DFT results

Compound & Symmetry & observed & Method & Result \\
\hline
Na2PdC2 & P-3m1 & - & HSEsol & magnetic moment 0.00 Bohr magnetons per atom \\
MnSO4 & Cmcm & volume 12.09 Å³/atom (diffraction) & DFT-PBE & average volume per atom 12.6 Å^3/atom \\